Computed values

Formula; Space group; Case; Functional; Remark; Result; measured
aluminum diboride; P6/mmm; -; DFT (PBE); -; V/N 8.6 Å^3/atom; -
wolframite-type zinc tungstate; -; -; GW (G0W0@PBEsol); -; calculated band-gap energy 4.32 eV; -
indium monosulfide; -; atomically thin sheet; revPBE+D3(BJ); -; VBM depth below vacuum 6.38 eV; -
GaAl2P3; Imm2; -; DFT (PBE); doubtful; electron band mass 0.34 m_e; -
Ta3ZrC4; Cmmm; -; WC; -; DOS within ~0.2 eV of EF 0.307 states/eV per atom; -
CdSe; Fm-3m; +3.6% uniaxial strain along [111], other dimensions held; PET-OMat-S (machine-learned potential); -; lowest zone-center optical phonon frequency (negative if imaginary) 60.71 cm⁻¹; -
CdMnTe2; P-3m1; -; DFT (PBE); -; "lattice parameter a 4.241 Å; unit-cell parameter c 6.890 Å; volumetric mass density 6.538 g cm⁻³; mean distance to the closest neighbouring atom 2.958 Å; minimum Cd–neighbor distance d_min 3.072 Å"; -
barium iron niobate; P4/mmm; -; HSE03; not the ground state; total magnetic moment per atom 0.50 μB/atom; -
Cd2TiSnO6; R3; -1% biaxial strain in the (0001) plane; DFT (PBEsol); -; strain perpendicular to the (0001) plane 1.110 %; -
LaAg; Pm-3m; -; RPBE; -; V/N 29.1 Å^3/atom; volume 26.58 Å³/atom (diffraction)
SrHfBi2Sb4; P4/mmm; at 2 gigapascals; DFT (PBEsol); -; "lattice parameter a 5.121 Å; unit-cell parameter c 8.037 Å; volumetric mass density 9.225 g cm⁻³; mean distance to the closest neighbouring atom 3.198 Å; shortest Bi nearest-neighbour distance 3.137 Å; longest Bi–X distance (X = first-shell neighbor) 4.019 Å"; -
Cu2ScAlO4; P-3m1; -; DFT (PBEsol); -; "Hill shear modulus 56.46 GPa; isotropic Young's modulus in the Voigt–Reuss–Hill (VRH) scheme 151.5 GPa; elastic stiffness constant C11 230.8 GPa; elastic stiffness constant C13 108.0 GPa; elastic stiffness constant C33 476.5 GPa"; -
SiGe3O8; C2; -; LAK; -; calculated direct gap Eg,dir 4.309 eV; -
Na3FeO4; Pmn21; -0.8% biaxial strain in the (001) plane; DFT-LDA; -; V/N 11.8 Å^3/atom; -
Pt2Bi3Sb; P21; -; revTPSS; -; DOS within ~0.4 eV of EF 0.326 states/eV per atom; -
GeSi2O6; C2; +1.6% [001] uniaxial strain; rigid-ion Morse (force field); -; "strain energy per atom 0.807 meV/atom; uniaxial stress (tension positive) 1.166 GPa"; -